Relaxed structures from a DFT study of Si on Se's site in Sb2Se3 (Pnma)

They can include metastable forms and reference structures, such as a clean host or a free molecule. Learned potentials proposed many of the starting structures, and made any amorphous part.

A periodic cell (Sb24Se35Si, charge -2), relaxed in r2SCAN+rVV10 with forces of up to 0.12 eV/Å left:
60
Lattice="0 0 -11.609 0 -11.9659 0 -12.0115 0 0" pbc="T T T"
Sb -4.238 -8.948 -11.209
Sb -4.182 -4.972 -11.218
Sb -4.247 -0.998 -11.203
Se -10.508 -5.043 -11.069
Se -10.403 -9.064 -10.958
Se -10.412 -1 -10.958
Se -6.629 -8.986 -10.151
Se -6.639 -4.99 -10.179
Se -6.64 -0.986 -10.145
Sb -11.59 -7.049 -9.614
Sb -11.562 -3.007 -9.601
Sb -11.549 -11.008 -9.512
Se -3.438 -10.964 -9.387
Se -3.495 -6.966 -9.38
Se -3.493 -2.99 -9.379
Se -9.446 -6.987 -8.101
Se -9.418 -3.045 -8.106
Se -9.505 -10.987 -7.862
Sb -5.612 -10.937 -7.835
Sb -5.696 -6.935 -7.829
Sb -5.697 -2.97 -7.837
Se -0.606 -4.992 -7.336
Se -0.607 -8.972 -7.238
Se -0.6 -1.006 -7.232
Se -4.488 -8.897 -6.484
Sb -10.163 -5.008 -6.451
Se -4.501 -4.95 -6.477
Se -4.494 -1.004 -6.482
Sb -10.374 -9.124 -5.884
Sb -10.382 -0.868 -5.857
Sb -1.862 -10.951 -5.439
Sb -1.729 -6.947 -5.354
Sb -1.743 -2.994 -5.356
Se -7.508 -11.003 -5.201
Se -7.552 -7 -5.187
Se -7.559 -3.042 -5.185
Si -11.554 -10.967 -4.26
Se -11.386 -6.962 -4.273
Se -11.402 -3.02 -4.277
Sb -6.348 -5.015 -3.855
Sb -6.371 -8.995 -3.827
Sb -6.376 -1.046 -3.823
Se -2.534 -8.945 -3.579
Se -2.545 -4.974 -3.56
Se -2.549 -1.013 -3.581
Se -8.543 -8.979 -2.274
Se -8.521 -4.997 -2.263
Se -8.549 -1.007 -2.271
Sb -0.288 -9.072 -2.162
Sb -0.312 -0.873 -2.151
Sb -0.436 -4.95 -1.821
Se -5.368 -10.971 -1.535
Se -5.358 -6.996 -1.513
Se -5.367 -2.979 -1.512
Se -1.474 -10.947 -0.678
Se -1.587 -6.938 -0.595
Se -1.577 -2.943 -0.581
Sb -7.759 -10.98 -0.467
Sb -7.74 -6.963 -0.43
Sb -7.749 -3.036 -0.433

A periodic cell (Sb24Se35Si), relaxed in r2SCAN+rVV10 with forces of up to 0.11 eV/Å left:
60
Lattice="0 0 -11.609 0 -11.9659 0 -12.0115 0 0" pbc="T T T"
Sb -4.28 -8.968 -11.167
Sb -4.239 -5.025 -11.167
Sb -4.256 -1.022 -11.149
Se -10.454 -9.04 -11.045
Se -10.461 -5.041 -10.987
Se -10.387 -1.024 -10.799
Se -6.651 -9.018 -10.113
Se -6.663 -4.994 -10.15
Se -6.645 -1.022 -10.114
Sb -11.83 -7.017 -9.968
Sb -11.633 -10.913 -9.568
Se -3.463 -10.995 -9.355
Se -3.537 -6.981 -9.352
Sb -11.598 -3.061 -9.409
Se -3.462 -3.011 -9.342
Se -9.577 -7.017 -8.129
Se -9.525 -10.927 -7.965
Se -9.414 -3.057 -8.015
Sb -5.644 -10.976 -7.803
Sb -5.751 -6.916 -7.791
Sb -5.651 -2.968 -7.791
Se -0.742 -8.826 -7.433
Se -0.64 -4.942 -7.284
Se -0.557 -0.984 -7.26
Se -4.562 -8.897 -6.474
Sb -10.329 -8.859 -6.427
Se -4.493 -4.976 -6.43
Se -4.467 -1.011 -6.412
Sb -10.219 -4.985 -6.301
Sb -1.921 -10.632 -5.805
Sb -10.36 -0.853 -5.816
Sb -1.64 -2.861 -5.416
Se -7.553 -11.026 -5.194
Se -7.572 -7.042 -5.183
Sb -1.817 -6.782 -5.218
Se -7.545 -3.063 -5.179
Se -11.274 -3.035 -4.356
Se -11.437 -6.975 -4.269
Si -0.009 -11.326 -4.2
Sb -6.355 -1.048 -3.852
Sb -6.389 -9.031 -3.826
Sb -6.363 -5.042 -3.842
Se -1.926 -0.715 -3.652
Se -2.588 -8.952 -3.63
Se -2.508 -4.849 -3.48
Sb -0.288 -9.294 -2.316
Se -8.56 -9.007 -2.27
Se -8.535 -5.025 -2.254
Se -8.53 -1.022 -2.281
Sb -0.324 -4.971 -1.896
Se -5.345 -10.991 -1.522
Se -5.352 -7.017 -1.484
Se -5.348 -3.012 -1.538
Sb -0.026 -1.043 -1.494
Se -1.465 -11.016 -0.589
Se -1.56 -6.847 -0.608
Sb -7.733 -10.996 -0.483
Sb -7.709 -3.037 -0.467
Se -1.525 -2.95 -0.55
Sb -7.748 -6.998 -0.44

A periodic cell (Sb24Se35Si, charge -1, atomic moments summing to 0.6 μB), relaxed in r2SCAN+rVV10:
60
Lattice="0 0 -11.609 0 -11.9659 0 -12.0115 0 0" pbc="T T T"
Sb -4.251 -8.952 -11.203
Sb -4.22 -4.955 -11.217
Sb -4.253 -0.99 -11.203
Se -10.439 -9.021 -10.962
Se -10.502 -5.013 -11.035
Se -10.412 -0.996 -10.951
Se -6.648 -4.988 -10.189
Se -6.637 -8.985 -10.146
Se -6.641 -0.992 -10.146
Sb -11.608 -7.024 -9.585
Sb -11.575 -2.987 -9.589
Sb -11.564 -10.996 -9.518
Se -3.438 -10.965 -9.393
Se -3.475 -6.964 -9.398
Se -3.483 -2.993 -9.391
Se -9.464 -6.988 -8.075
Se -9.427 -3.043 -8.078
Se -9.501 -10.983 -7.881
Sb -5.612 -10.938 -7.844
Sb -5.667 -6.935 -7.822
Sb -5.668 -2.97 -7.822
Se -0.619 -4.976 -7.305
Se -0.63 -8.972 -7.248
Se -0.597 -0.97 -7.194
Se -4.479 -8.904 -6.488
Se -4.471 -4.953 -6.468
Se -4.474 -0.999 -6.481
Sb -10.183 -5.018 -6.404
Sb -10.383 -9.131 -5.924
Sb -10.321 -0.919 -5.918
Sb -1.891 -10.922 -5.401
Sb -1.737 -6.927 -5.363
Sb -1.737 -2.969 -5.343
Se -7.508 -11.015 -5.213
Se -7.541 -6.999 -5.203
Se -7.539 -3.041 -5.196
Si -11.526 -11.014 -4.292
Se -11.394 -6.98 -4.27
Se -11.377 -3 -4.269
Sb -6.349 -5.02 -3.856
Sb -6.386 -9 -3.829
Sb -6.37 -1.043 -3.825
Se -2.577 -8.938 -3.572
Se -2.548 -1.005 -3.556
Se -2.509 -4.969 -3.547
Se -8.561 -8.988 -2.284
Se -8.53 -4.999 -2.274
Se -8.55 -1.008 -2.282
Sb -0.368 -9.067 -2.129
Sb -0.319 -0.896 -2.112
Sb -0.373 -4.954 -1.867
Se -5.37 -10.973 -1.539
Se -5.365 -7.002 -1.529
Se -5.37 -2.983 -1.518
Se -1.515 -10.953 -0.661
Se -1.497 -7.004 -0.641
Se -1.549 -2.977 -0.592
Sb -7.755 -10.987 -0.473
Sb -7.756 -3.031 -0.455
Sb -7.744 -6.976 -0.449

A periodic cell (Sb24Se35Si, charge +2), relaxed in r2SCAN+rVV10:
60
Lattice="0 0 -11.609 0 -11.9659 0 -12.0115 0 0" pbc="T T T"
Sb -4.262 -9.028 -11.235
Sb -4.272 -5.035 -11.226
Sb -4.311 -1.035 -11.218
Se -10.54 -1.098 -11.013
Se -10.512 -9.013 -10.875
Se -10.459 -4.997 -10.946
Se -6.63 -9.021 -10.177
Se -6.658 -5.043 -10.196
Se -6.67 -1.085 -10.138
Sb -11.733 -3.042 -9.669
Sb -11.793 -6.985 -9.569
Sb -11.823 -11.057 -9.459
Se -3.457 -11.019 -9.429
Se -3.442 -7.038 -9.438
Se -3.442 -3.051 -9.411
Se -9.483 -11.025 -8.272
Se -9.515 -7.003 -8.121
Se -9.506 -3.041 -8.105
Sb -5.632 -11.029 -7.855
Sb -5.619 -7 -7.846
Sb -5.575 -3.005 -7.833
Se -0.614 -9.024 -7.489
Se -0.659 -5.01 -7.278
Se -0.587 -0.955 -7.311
Sb -10.229 -8.97 -6.49
Se -4.466 -9.002 -6.485
Se -4.435 -5.03 -6.456
Se -4.426 -1.001 -6.471
Sb -10.163 -1.113 -6.416
Sb -10.278 -4.99 -6.166
Sb -1.788 -6.812 -5.463
Sb -1.728 -2.895 -5.371
Se -7.58 -11.068 -5.316
Se -7.555 -7.078 -5.278
Se -7.523 -3.082 -5.249
Sb -1.519 -10.932 -4.861
Se -11.389 -7.056 -4.496
Se -11.3 -2.962 -4.428
Sb -6.318 -9.08 -4.096
Sb -6.38 -1.072 -3.9
Sb -6.371 -5.071 -3.846
Se -2.445 -4.936 -3.599
Se -2.703 -8.944 -3.464
Se -2.447 -1.026 -3.485
Si -0.834 -9.851 -2.499
Se -8.49 -9.097 -2.33
Se -8.56 -5.066 -2.324
Se -8.563 -1.042 -2.327
Sb -0.303 -4.892 -1.891
Sb -0.188 -1.056 -1.748
Sb -11.187 -8.019 -1.649
Se -5.333 -7.026 -1.574
Se -5.375 -3.052 -1.615
Se -5.372 -11.043 -1.531
Se -1.545 -11.039 -0.664
Se -1.458 -6.873 -0.631
Se -1.57 -2.968 -0.605
Sb -7.75 -11.06 -0.502
Sb -7.693 -7.052 -0.501
Sb -7.754 -3.067 -0.548

A periodic cell (Sb24Se35Si, charge +4), relaxed in r2SCAN+rVV10:
60
Lattice="0 0 -11.609 0 -11.9659 0 -12.0115 0 0" pbc="T T T"
Sb -4.27 -8.948 -11.253
Sb -4.282 -1.019 -11.255
Sb -4.234 -4.974 -11.085
Se -10.52 -8.981 -10.959
Se -10.491 -1.016 -10.964
Se -10.498 -4.988 -10.844
Se -6.675 -8.97 -10.177
Se -6.771 -5.022 -10.245
Se -6.678 -1.006 -10.168
Sb -11.719 -10.975 -9.62
Sb -11.746 -6.978 -9.556
Sb -11.734 -2.994 -9.573
Se -3.473 -10.968 -9.437
Se -3.556 -6.956 -9.385
Se -3.561 -3.013 -9.38
Se -9.505 -10.976 -8.074
Sb -5.66 -10.936 -8.013
Se -9.551 -7.058 -7.999
Se -9.552 -2.916 -7.997
Sb -5.718 -6.933 -7.664
Sb -5.732 -2.983 -7.667
Se -0.655 -4.977 -7.28
Se -0.689 -9.042 -7.213
Se -0.698 -0.877 -7.17
Se -4.535 -8.975 -6.461
Se -4.556 -0.931 -6.457
Se -4.467 -4.947 -6.405
Sb -10.263 -8.989 -6.334
Sb -10.269 -1.008 -6.286
Sb -10.363 -4.984 -6.084
Sb -2.224 -10.937 -5.531
Sb -1.766 -6.978 -5.318
Sb -1.777 -2.922 -5.322
Se -7.503 -11.023 -5.198
Se -7.53 -7.015 -5.198
Se -7.528 -3.025 -5.198
Se -11.386 -6.953 -4.28
Se -11.383 -2.995 -4.303
Si -9.435 -10.997 -3.781
Sb -6.303 -8.933 -3.774
Sb -6.376 -5.016 -3.836
Sb -6.299 -1.107 -3.769
Se -2.361 -9.079 -3.602
Se -2.359 -0.846 -3.598
Se -2.531 -4.968 -3.511
Se -8.658 -9.091 -2.419
Se -8.632 -0.91 -2.405
Se -8.591 -5.003 -2.271
Sb -0.327 -4.969 -2.09
Sb -0.194 -9.007 -1.788
Sb -0.204 -0.919 -1.778
Se -5.417 -7.03 -1.616
Se -5.437 -2.975 -1.574
Se -5.385 -10.978 -1.528
Se -1.488 -7.03 -0.66
Se -1.509 -2.883 -0.674
Se -1.541 -10.932 -0.545
Sb -7.734 -6.911 -0.447
Sb -7.749 -3.129 -0.41
Sb -7.703 -10.986 -0.328

A periodic cell (Sb24Se35Si, charge +3, atomic moments summing to 0.5 μB), relaxed in r2SCAN+rVV10:
60
Lattice="0 0 -11.609 0 -11.9659 0 -12.0115 0 0" pbc="T T T"
Sb -4.287 -8.999 -11.251
Sb -4.316 -1.07 -11.263
Sb -4.256 -5.035 -11.11
Se -10.551 -8.947 -10.979
Se -10.506 -0.981 -10.984
Se -10.452 -4.946 -10.898
Se -6.802 -5.073 -10.278
Se -6.695 -9.025 -10.196
Se -6.712 -1.053 -10.184
Sb -11.732 -10.937 -9.625
Sb -11.735 -6.967 -9.573
Sb -11.701 -2.964 -9.606
Se -3.475 -11.018 -9.463
Se -3.578 -7 -9.398
Se -3.583 -3.068 -9.408
Se -9.509 -10.941 -8.113
Sb -5.607 -10.983 -7.957
Se -9.535 -7.003 -8.015
Se -9.528 -2.927 -8.006
Sb -5.738 -3.021 -7.651
Sb -5.733 -6.983 -7.637
Se -0.692 -8.925 -7.36
Se -0.667 -4.931 -7.253
Se -0.692 -0.902 -7.253
Se -4.474 -9.012 -6.467
Se -4.502 -0.989 -6.467
Sb -10.317 -8.952 -6.393
Se -4.451 -4.995 -6.417
Sb -10.293 -0.981 -6.338
Sb -10.358 -4.95 -6.1
Sb -1.755 -2.856 -5.355
Sb -1.988 -10.858 -5.297
Sb -1.782 -6.879 -5.318
Se -7.504 -11.07 -5.231
Se -7.519 -7.058 -5.214
Se -7.508 -3.075 -5.205
Se -11.405 -6.946 -4.283
Se -11.372 -2.933 -4.316
Si -9.446 -11.043 -3.825
Sb -6.315 -8.99 -3.787
Sb -6.36 -5.066 -3.826
Sb -6.297 -1.146 -3.771
Se -2.54 -8.906 -3.501
Se -2.507 -4.912 -3.522
Se -2.456 -0.888 -3.523
Se -8.681 -9.139 -2.451
Se -8.644 -0.947 -2.435
Se -8.59 -5.061 -2.305
Sb -0.306 -4.926 -2.061
Sb -0.337 -8.941 -1.885
Sb -0.276 -0.884 -1.831
Se -5.439 -7.088 -1.636
Se -5.476 -3.022 -1.599
Se -5.411 -11.023 -1.538
Se -1.504 -2.873 -0.656
Se -1.581 -10.895 -0.559
Se -1.489 -6.934 -0.632
Sb -7.754 -6.979 -0.454
Sb -7.803 -3.198 -0.425
Sb -7.728 -11.044 -0.336

A periodic cell (Sb24Se35Si, charge -2), relaxed in r2SCAN+rVV10:
60
Lattice="0 0 -11.609 0 -11.9659 0 -12.0115 0 0" pbc="T T T"
Sb -4.263 -4.971 -11.175
Sb -4.231 -8.979 -11.122
Sb -4.222 -0.958 -11.117
Se -10.463 -8.965 -11.035
Se -10.474 -5.025 -10.991
Se -10.45 -1.068 -11.019
Se -6.659 -8.984 -10.09
Se -6.655 -4.988 -10.139
Se -6.645 -0.98 -10.092
Sb -11.666 -7.011 -9.676
Sb -11.673 -3.012 -9.685
Sb -11.396 -10.991 -9.484
Se -3.513 -10.959 -9.322
Se -3.487 -6.963 -9.333
Se -3.482 -2.991 -9.332
Si -9.213 -10.977 -8.071
Se -9.511 -6.967 -8.059
Se -9.504 -3.04 -8.074
Sb -5.875 -10.94 -7.865
Sb -5.67 -6.947 -7.764
Sb -5.665 -2.966 -7.762
Se -0.588 -8.957 -7.26
Se -0.666 -4.977 -7.3
Se -0.575 -1.005 -7.267
Se -4.558 -8.955 -6.46
Sb -10.101 -9.116 -6.393
Se -4.477 -4.954 -6.409
Se -4.552 -0.963 -6.448
Sb -10.088 -0.904 -6.417
Sb -10.328 -5 -6.22
Sb -1.656 -10.95 -5.4
Sb -1.745 -6.996 -5.378
Sb -1.74 -2.927 -5.36
Se -7.527 -11.01 -5.138
Se -7.566 -6.998 -5.144
Se -7.559 -3.041 -5.144
Se -11.343 -10.967 -4.28
Se -11.453 -6.92 -4.216
Se -11.44 -3.031 -4.215
Sb -6.355 -8.987 -3.807
Sb -6.341 -5.024 -3.813
Sb -6.341 -1.056 -3.813
Se -2.545 -8.976 -3.596
Se -2.603 -4.96 -3.562
Se -2.533 -0.966 -3.575
Se -8.546 -4.997 -2.252
Se -8.532 -1.007 -2.253
Se -8.538 -8.984 -2.249
Sb -0.382 -4.96 -2.142
Sb -0.413 -8.961 -1.977
Sb -0.391 -0.943 -1.977
Se -5.362 -10.965 -1.466
Se -5.368 -6.988 -1.482
Se -5.367 -2.989 -1.488
Se -1.596 -10.932 -0.642
Se -1.57 -6.963 -0.629
Se -1.546 -2.927 -0.62
Sb -7.763 -3.014 -0.453
Sb -7.751 -10.988 -0.43
Sb -7.767 -6.997 -0.442

A periodic cell (Sb24Se35Si), relaxed in r2SCAN+rVV10:
60
Lattice="0 0 -11.609 0 -11.9659 0 -12.0115 0 0" pbc="T T T"
Sb -4.239 -8.931 -11.171
Sb -4.233 -4.954 -11.19
Sb -4.25 -0.964 -11.186
Se -10.423 -8.966 -11.022
Se -10.461 -1.004 -11.034
Se -10.49 -5.03 -10.95
Se -6.638 -4.95 -10.159
Se -6.645 -8.932 -10.143
Se -6.641 -0.967 -10.131
Sb -11.773 -10.926 -9.927
Sb -11.681 -2.987 -9.659
Sb -11.681 -6.994 -9.588
Se -3.439 -10.922 -9.385
Se -3.464 -6.939 -9.372
Se -3.438 -2.958 -9.385
Se -9.415 -3.187 -8.121
Se -9.524 -7.138 -8.039
Si -10.28 -11.328 -7.8
Sb -5.613 -10.914 -7.829
Sb -5.639 -6.903 -7.797
Sb -5.6 -2.922 -7.799
Se -0.603 -5.004 -7.34
Se -0.232 -0.758 -7.295
Se -0.729 -8.923 -7.132
Se -4.47 -8.905 -6.454
Se -4.43 -4.921 -6.454
Se -4.406 -0.908 -6.476
Sb -10.25 -5.215 -6.295
Sb -9.869 -1.394 -6.221
Sb -10.327 -9.272 -6.125
Sb -1.752 -6.969 -5.409
Sb -1.758 -10.923 -5.282
Se -7.543 -10.957 -5.243
Se -7.531 -6.97 -5.198
Se -7.428 -3.01 -5.204
Sb -1.75 -2.992 -5.139
Se -11.404 -10.966 -4.179
Se -11.467 -6.902 -4.205
Se -11.4 -3.069 -4.111
Sb -6.381 -8.982 -3.853
Sb -6.326 -5.042 -3.787
Sb -6.342 -0.973 -3.837
Se -2.559 -8.943 -3.571
Se -2.599 -4.884 -3.461
Se -2.538 -1.011 -3.479
Se -8.544 -8.952 -2.281
Se -8.535 -4.954 -2.272
Se -8.523 -0.972 -2.293
Sb -0.341 -8.925 -2.044
Sb -0.367 -4.984 -1.983
Sb -0.308 -1.023 -1.963
Se -5.347 -10.928 -1.533
Se -5.362 -6.947 -1.533
Se -5.357 -2.951 -1.528
Se -1.589 -10.92 -0.769
Se -1.605 -6.973 -0.639
Sb -7.729 -10.943 -0.49
Sb -7.735 -6.962 -0.457
Sb -7.73 -2.981 -0.464
Se -1.509 -2.918 -0.532

A periodic cell (Sb24Se35Si, charge -1, atomic moments summing to 0.6 μB), relaxed in r2SCAN+rVV10:
60
Lattice="0 0 -11.609 0 -11.9659 0 -12.0115 0 0" pbc="T T T"
Sb -4.259 -4.969 -11.168
Sb -4.236 -8.969 -11.138
Sb -4.228 -0.962 -11.126
Se -10.48 -8.974 -10.994
Se -10.46 -5.012 -10.976
Se -10.437 -1.014 -10.949
Se -6.643 -8.979 -10.09
Se -6.65 -4.985 -10.134
Se -6.632 -0.978 -10.083
Sb -11.71 -6.99 -9.704
Sb -11.682 -2.997 -9.681
Sb -11.485 -10.954 -9.455
Se -3.488 -10.954 -9.333
Se -3.473 -6.961 -9.339
Se -3.469 -2.991 -9.336
Si -9.208 -10.985 -8.068
Se -9.538 -6.971 -8.062
Se -9.508 -3.033 -8.066
Sb -5.795 -10.944 -7.86
Sb -5.651 -6.948 -7.763
Sb -5.648 -2.963 -7.76
Se -0.674 -8.971 -7.326
Se -0.675 -4.981 -7.288
Se -0.611 -1.007 -7.279
Sb -10.231 -9.062 -6.457
Se -4.536 -8.949 -6.44
Se -4.471 -4.953 -6.396
Se -4.529 -0.96 -6.436
Sb -10.135 -0.925 -6.436
Sb -10.327 -4.99 -6.22
Sb -1.694 -10.965 -5.366
Sb -1.713 -2.953 -5.352
Sb -1.751 -6.976 -5.346
Se -7.555 -11.01 -5.17
Se -7.576 -7.008 -5.164
Se -7.563 -3.039 -5.157
Se -11.363 -10.959 -4.286
Se -11.406 -6.966 -4.252
Se -11.403 -3.031 -4.216
Sb -6.379 -8.995 -3.825
Sb -6.36 -5.026 -3.821
Sb -6.369 -1.042 -3.823
Se -2.543 -8.971 -3.568
Se -2.551 -4.987 -3.549
Se -2.508 -0.995 -3.544
Se -8.552 -8.984 -2.246
Se -8.552 -4.994 -2.247
Se -8.546 -1.003 -2.249
Sb -0.322 -4.972 -2.114
Sb -0.389 -8.982 -1.985
Sb -0.356 -0.95 -1.969
Se -5.359 -10.967 -1.475
Se -5.363 -6.988 -1.495
Se -5.365 -2.985 -1.497
Se -1.587 -10.949 -0.642
Se -1.539 -6.957 -0.632
Se -1.508 -2.957 -0.628
Sb -7.753 -3.015 -0.456
Sb -7.746 -10.985 -0.444
Sb -7.751 -6.995 -0.443

A periodic cell (Sb24Se35Si, charge +2), relaxed in r2SCAN+rVV10:
60
Lattice="0 0 -11.609 0 -11.9659 0 -12.0115 0 0" pbc="T T T"
Sb -4.27 -8.927 -11.163
Sb -4.22 -4.933 -11.189
Sb -4.265 -0.948 -11.214
Se -10.496 -8.938 -10.996
Se -10.465 -5.008 -10.921
Se -10.368 -0.7 -10.373
Se -6.645 -8.909 -10.112
Se -6.604 -4.938 -10.131
Se -6.628 -0.966 -10.138
Sb -0.163 -10.641 -9.964
Sb -11.766 -6.94 -9.703
Se -3.472 -10.932 -9.388
Se -3.434 -6.936 -9.373
Sb -11.69 -3.044 -9.418
Se -3.392 -2.939 -9.409
Si -10.44 -11.615 -8.174
Se -9.556 -7.099 -8.094
Se -9.394 -3.141 -8.048
Sb -5.601 -6.901 -7.807
Sb -5.539 -2.923 -7.801
Sb -5.617 -10.913 -7.745
Se -0.851 -8.958 -7.269
Se -0.59 -4.95 -7.319
Se -0.35 -0.926 -7.32
Se -4.466 -8.903 -6.412
Se -4.416 -4.915 -6.419
Se -4.388 -0.911 -6.422
Sb -10.46 -9.025 -6.311
Sb -10.197 -5.186 -6.307
Sb -9.947 -1.31 -6.137
Sb -1.804 -7.003 -5.357
Se -7.579 -10.97 -5.262
Sb -1.741 -10.968 -5.335
Se -7.562 -6.974 -5.22
Sb -1.711 -3.12 -5.188
Se -7.478 -2.975 -5.224
Se -11.311 -7.107 -4.456
Se -11.366 -11 -4.282
Se -11.348 -3.106 -4.121
Sb -6.394 -0.955 -3.851
Sb -6.431 -8.981 -3.846
Sb -6.386 -5.028 -3.795
Se -2.492 -8.971 -3.569
Se -2.428 -5.035 -3.454
Se -2.454 -1.06 -3.485
Se -8.585 -8.939 -2.263
Se -8.558 -4.943 -2.253
Sb -0.205 -1.06 -2.161
Se -8.563 -0.961 -2.242
Sb -0.267 -8.946 -2.031
Sb -0.204 -4.972 -1.815
Se -5.368 -6.936 -1.563
Se -5.359 -10.912 -1.536
Se -5.364 -2.956 -1.518
Se -1.568 -10.935 -0.858
Se -1.543 -6.982 -0.632
Se -1.343 -2.942 -0.558
Sb -7.73 -10.926 -0.48
Sb -7.721 -6.94 -0.453
Sb -7.724 -2.965 -0.436

A periodic cell (Sb24Se35Si, charge +1, atomic moments summing to 0.5 μB), relaxed in r2SCAN+rVV10 with forces of up to 0.14 eV/Å left:
60
Lattice="0 0 -11.609 0 -11.9659 0 -12.0115 0 0" pbc="T T T"
Sb -4.233 -0.985 -11.204
Se -10.422 -8.894 -11.063
Sb -4.25 -8.947 -11.143
Sb -4.196 -4.952 -11.15
Se -10.36 -4.962 -11.015
Se -10.429 -0.898 -10.599
Se -6.625 -8.928 -10.087
Se -6.586 -4.954 -10.099
Se -6.602 -0.993 -10.128
Sb -0.624 -9.992 -9.967
Sb -11.792 -6.973 -9.882
Sb -11.659 -3.051 -9.661
Se -3.474 -10.967 -9.357
Se -3.382 -2.959 -9.371
Se -3.415 -6.948 -9.347
Si -10.904 -11.554 -8.647
Se -9.611 -7.106 -8.064
Se -9.432 -3.169 -8.055
Sb -5.597 -6.912 -7.791
Sb -5.546 -2.937 -7.779
Sb -5.637 -10.928 -7.641
Se -0.511 -0.931 -7.429
Se -0.651 -4.992 -7.188
Se -0.855 -9.038 -7.098
Se -4.434 -8.914 -6.392
Se -4.406 -4.926 -6.405
Sb -10.115 -1.189 -6.386
Se -4.381 -0.931 -6.381
Sb -10.402 -9.047 -6.348
Sb -10.216 -5.14 -6.296
Sb -1.76 -6.974 -5.349
Se -7.546 -10.977 -5.237
Sb -1.776 -10.987 -5.181
Se -7.524 -6.994 -5.2
Sb -1.67 -3.109 -5.182
Se -7.496 -2.984 -5.194
Se -11.293 -7.145 -4.403
Se -11.383 -11.037 -4.177
Se -11.27 -2.989 -4.225
Sb -6.375 -8.978 -3.826
Sb -6.349 -5.013 -3.805
Sb -6.377 -0.995 -3.827
Se -2.504 -8.977 -3.49
Se -2.391 -5.008 -3.438
Se -2.423 -1.082 -3.334
Se -8.505 -4.967 -2.252
Se -8.537 -8.97 -2.242
Se -8.534 -0.962 -2.216
Sb -0.2 -8.98 -2.103
Sb -0.134 -1.064 -2.06
Sb -0.127 -4.955 -1.86
Se -5.334 -10.93 -1.478
Se -5.319 -6.964 -1.536
Se -5.326 -2.968 -1.509
Se -1.474 -10.953 -0.742
Se -1.469 -6.945 -0.664
Sb -7.691 -6.968 -0.452
Se -1.342 -3.019 -0.533
Sb -7.709 -10.955 -0.422
Sb -7.694 -2.974 -0.413

A periodic cell (Sb24Se35Si, charge -2), relaxed in r2SCAN+rVV10:
60
Lattice="0 0 -11.609 0 -11.9659 0 -12.0115 0 0" pbc="T T T"
Sb -4.321 -4.96 -11.277
Sb -4.234 -9.045 -11.06
Sb -4.229 -0.901 -11.056
Se -10.53 -9.031 -10.974
Se -10.496 -5.032 -10.991
Se -10.543 -1.016 -10.968
Se -6.66 -8.965 -10.086
Se -6.624 -4.969 -10.057
Se -6.661 -1.007 -10.093
Sb -11.825 -11 -9.624
Sb -11.652 -7.021 -9.589
Sb -11.671 -3.041 -9.609
Se -3.407 -10.964 -9.356
Se -3.429 -6.98 -9.353
Se -3.431 -2.965 -9.345
Se -9.567 -11 -8.114
Se -9.464 -7.01 -8.085
Se -9.485 -3.015 -8.095
Sb -5.578 -6.942 -7.813
Sb -5.592 -2.971 -7.819
Sb -5.974 -10.925 -7.388
Se -0.598 -8.987 -7.305
Se -0.606 -4.998 -7.32
Se -0.615 -1.003 -7.321
Se -4.484 -8.935 -6.38
Se -4.453 -4.946 -6.407
Se -4.494 -0.937 -6.398
Sb -10.222 -5.036 -6.281
Sb -10.127 -9.124 -6.213
Sb -10.185 -0.975 -6.249
Sb -1.702 -10.944 -5.455
Sb -1.699 -6.993 -5.383
Sb -1.718 -2.967 -5.359
Si -7.698 -10.961 -5.299
Se -7.589 -6.986 -5.187
Se -7.591 -3.044 -5.21
Se -11.298 -10.988 -4.399
Se -11.328 -6.981 -4.337
Se -11.338 -3.001 -4.339
Sb -6.494 -0.945 -3.962
Sb -6.47 -9.053 -3.915
Sb -6.431 -5.005 -3.77
Se -2.44 -8.981 -3.594
Se -2.479 -4.98 -3.574
Se -2.451 -0.971 -3.591
Se -8.568 -8.986 -2.208
Se -8.585 -4.99 -2.222
Se -8.58 -0.987 -2.229
Sb -0.284 -8.922 -1.981
Sb -0.308 -4.954 -2.007
Sb -0.295 -0.983 -1.979
Se -5.356 -10.969 -1.454
Se -5.373 -6.941 -1.461
Se -5.383 -3.014 -1.478
Se -1.515 -10.924 -0.693
Se -1.528 -6.95 -0.676
Se -1.535 -2.944 -0.672
Sb -7.732 -10.995 -0.429
Sb -7.73 -7.041 -0.391
Sb -7.75 -2.978 -0.421

A periodic cell (Sb24Se35Si), relaxed in r2SCAN+rVV10:
60
Lattice="0 0 -11.609 0 -11.9659 0 -12.0115 0 0" pbc="T T T"
Sb -4.259 -8.959 -11.174
Sb -4.223 -5.006 -11.22
Sb -4.239 -1.025 -11.205
Se -10.468 -4.996 -10.977
Se -10.41 -1.006 -10.994
Se -10.467 -8.979 -10.936
Se -6.665 -4.92 -10.146
Se -6.605 -1.031 -10.087
Se -6.611 -8.985 -10.01
Sb -11.613 -10.999 -9.623
Sb -11.666 -6.975 -9.593
Sb -11.596 -2.976 -9.595
Se -3.467 -10.992 -9.329
Se -3.511 -6.966 -9.306
Se -3.425 -2.999 -9.346
Sb -5.712 -10.956 -8.037
Se -9.448 -10.945 -8.002
Se -9.501 -6.949 -8.041
Se -9.456 -2.97 -8.039
Sb -5.616 -3.039 -7.87
Sb -5.669 -7.01 -7.732
Se -0.624 -8.941 -7.314
Se -0.626 -4.939 -7.3
Se -0.643 -0.955 -7.288
Se -4.522 -1.005 -6.465
Se -4.641 -9.045 -6.4
Se -4.474 -5 -6.376
Sb -10.252 -4.95 -6.26
Sb -10.258 -8.946 -6.217
Sb -10.211 -0.878 -6.17
Sb -1.757 -10.934 -5.444
Sb -1.747 -6.924 -5.363
Sb -1.714 -2.915 -5.361
Se -7.598 -7.103 -5.151
Se -7.567 -3.18 -5.173
Si -8.005 -11.389 -4.625
Se -11.383 -10.924 -4.372
Se -11.379 -6.954 -4.314
Se -11.367 -2.956 -4.261
Sb -6.113 -1.173 -4.241
Sb -6.315 -5.139 -3.92
Sb -6.473 -9.219 -3.841
Se -2.527 -8.943 -3.582
Se -2.499 -4.948 -3.554
Se -2.481 -0.927 -3.569
Se -8.605 -0.569 -2.575
Se -8.576 -8.922 -2.19
Se -8.479 -5.042 -2.218
Sb -0.404 -8.907 -1.973
Sb -0.335 -4.916 -2.004
Sb -0.323 -0.93 -1.982
Se -5.259 -3.038 -1.451
Se -5.342 -10.955 -1.443
Se -5.328 -7.005 -1.395
Se -1.538 -10.907 -0.593
Se -1.545 -6.911 -0.615
Se -1.511 -2.914 -0.636
Sb -7.779 -10.966 -0.521
Sb -7.764 -6.995 -0.459
Sb -7.6 -3.144 -0.378
